{"compound": "monoclinic Na3SbO4", "space_group": "P2/c, No. 13", "method": "DFT-HSE06", "magnetic moment [μB per atom]": 0.0}
{"compound": "cubic Na4Co3O8", "space_group": "P4132, No. 213", "method": "r2SCAN+U", "remark": "the magnetic order is undecided", "largest atomic moment [μB]": 1.05, "magnetisation [T]": 0.00, "lead of parallel spins over the best other order [meV per magnetic atom]": -11}
{"compound": "cubic Cs2KTlCl6", "space_group": "Fm-3m, No. 225", "method": "r2SCAN+rVV10", "density [g/cm³]": 3.62, "energy above competing phases [meV/atom]": 13, "cohesive energy [eV/atom]": 3.11}
{"compound": "triclinic SbAs3S6", "space_group": "P1, No. 1", "method": "r2SCAN+D4", "density [g/cm³]": 3.63, "energy above competing phases [meV/atom]": 11}
{"compound": "rhombohedral EuTh2MgP4", "space_group": "R-3m, No. 166", "method": "DFT-r2SCAN", "remark": "the magnetic order is undecided", "largest atomic moment [μB]": 6.68, "magnetisation [T]": 0.00, "size of the spin polarisation at Fermi level [%]": 0.0, "lead of parallel spins over the best other order [meV per magnetic atom]": -2}
{"compound": "Co4Fe5Ge3O16", "space_group": "C2", "method": "DFT-r2SCAN", "calculated band gap [eV]": 0.4}
{"compound": "tetragonal B2O3", "space_group": "I-42d, No. 122", "method": "DFT-r2SCAN", "volume [Å³ per atom]": 53, "measured": "B2O3 (P3121): volume = 9.05 Å³/atom (diffraction)"}
{"compound": "rhombohedral Li4YbAs2", "space_group": "R-3m, No. 166", "method": "r2SCAN+rVV10", "remark": "the magnetic order is undecided", "largest atomic moment [μB]": 0.10, "magnetisation [T]": 0.01, "size of the spin polarisation at Fermi level [%]": 79, "lead of parallel spins over the best other order [meV per magnetic atom]": 1}
{"compound": "trigonal AuIn2SnP3", "space_group": "P3m1, No. 156", "method": "r2SCAN+rVV10", "formation energy [eV per atom]": -0.2}
{"compound": "PbBiO2Br", "space_group": "I4mm", "method": "DFT-HSE06", "calculated least direct gap [eV]": 2.90, "measured": "PbBiO2Br (I4/mmm): band gap = 2.47 eV"}
{"compound": "tetragonal Rb2MnCl4", "space_group": "I4/mmm, No. 139", "system": "double counting: following, kelvin: 600", "method": "PBEsol+DMFT at 600 K, paramagnetic", "gap of the paramagnet by DMFT [eV]": 4.6, "paramagnet's largest lasting local moment along one axis by DMFT [μB]": 4.9, "largest instantaneous local moment along one axis by DMFT [μB]": 4.87}
{"compound": "Mn3Ti5O12", "space_group": "P1", "method": "r2SCAN+U", "volume [Å³ per atom]": 11}
{"compound": "orthorhombic MoMnSi", "space_group": "Cmcm, No. 63", "method": "DFT-r2SCAN", "magnetic moment [μB per atom]": 0.0}
{"compound": "tetragonal MgGa2S4", "space_group": "I-4, No. 82", "method": "vdW-DF3-opt2", "volume [Å³ per atom]": 22, "measured": "MgGa2S4 (C2/c): volume = 20.81 Å³/atom (diffraction)"}
{"compound": "monoclinic Li5V3O8", "space_group": "C2/m, No. 12", "method": "r2SCAN+U", "density [g/cm³]": 3.84, "energy above competing phases [meV/atom]": 34}
{"compound": "orthorhombic BaSn", "space_group": "Cmcm, No. 63", "method": "DFT-r2SCAN", "formation energy [eV per atom]": -0.8}
{"compound": "rhombohedral Al3AsO6", "space_group": "R3, No. 146", "method": "r2SCAN+rVV10", "bulk modulus [GPa]": 79}
{"compound": "triclinic LiMn2FeF8", "space_group": "P-1, No. 2", "method": "r2SCAN+U", "formation energy [eV per atom]": -2.9}
{"compound": "tetragonal Zr3Co4NiB2", "space_group": "P4/mbm, No. 127", "method": "DFT-r2SCAN", "largest atomic moment [μB]": 1.10, "magnetisation [T]": 0.31, "size of the spin polarisation at Fermi level [%]": 66, "lead of parallel spins over the best other order [meV per magnetic atom]": 15}
{"compound": "orthorhombic Li2MgGeS4", "space_group": "Pmn21, No. 31", "method": "DFT-PBE", "density [g/cm³]": 2.34, "energy above competing phases [meV/atom]": -15, "cohesive energy [eV/atom]": 3.64}
{"compound": "tetragonal YInBr4", "space_group": "I41/a, No. 88", "method": "optB86b-vdW", "formation energy [eV per atom]": -1.4}
{"compound": "rhombohedral WMoReC3", "space_group": "R3, No. 146", "method": "DFT-PBE", "formation energy [eV per atom]": -0.1}
{"compound": "orthorhombic Na3FeSnS5", "space_group": "C222, No. 21", "method": "DFT-r2SCAN", "density [g/cm³]": 2.62, "energy above competing phases [meV/atom]": 113, "cohesive energy [eV/atom]": 3.46}
{"compound": "monoclinic Lu(SeO3)F", "space_group": "P21/m, No. 11", "method": "DFT-r2SCAN", "calculated band gap [eV]": 4.3}